Simulation summary

Formula	Symmetry	Case	Functional	Result	experimental value
In5CuNi2	Imm2, No. 44	at a pressure of 16 GPa	r2SCAN	lattice constant a 3.006 Å; lattice constant b 4.120 Å; lattice constant c 21.51 Å; density 9.413 g/cm³; mean distance to the nearest neighbour 2.593 Å; shortest distance from In to its first shell of neighbours 2.551 Å	-
Cu2CdGeS2Te2	Fmm2	-0.75% uniaxial strain along [001]	HSE06	lattice constant a 8.252 Å; lattice constant b 8.389 Å; lattice constant c 11.21 Å; density 5.406 g/cm³; mean distance to the nearest neighbour 2.415 Å; shortest distance from Cd to its first shell of neighbours 2.643 Å	-
Ti2VPtN	P4/mmm	-	r2SCAN	lattice constant a 4.126 Å; lattice constant c 3.843 Å; density 9.029 g/cm³; mean distance to the nearest neighbour 2.158 Å; shortest distance from N to its first shell of neighbours 1.921 Å; longest distance from N to its first shell of neighbours 2.063 Å	-
H2V2O5	C2/m, No. 12	-	r2SCAN	lattice constant a 11.98 Å; lattice constant b 2.877 Å; lattice constant c 4.839 Å; density 3.674 g/cm³; mean distance to the nearest neighbour 1.383 Å; β of the conventional cell 94.75 °	H2V2O5 (C2/m): a = 12.208, b = 2.997, c = 4.84 Å (nanostructure, powder X-ray diffraction, on the paper's own axes)